Calculated properties

At the LDA level, half-Heusler HfPtGe (F-43m) shows a linear birefringence (e-ray index minus o-ray index) of 0.000.

According to GGA-PBEsol, h-magnesium oxide (P6_3/mmc) has a volume per atom of 11.1 A^3/atom. In experiments on MgO (Fm-3m), the volume is 9.28 Å³/atom (77 K, diffraction).

At the GGA-PBEsol level, CHfNTi (P4/mmm) shows a bulk modulus B of 270 GPa.

According to r²SCAN, AgAlRe2 (P4/mmm) has a lattice parameter a of 2.925 Å, a c-axis lattice parameter of 6.962 Å, a ρ_calc of 14.14 g/cm^3 and an average nearest-neighbor distance of 2.645 Å.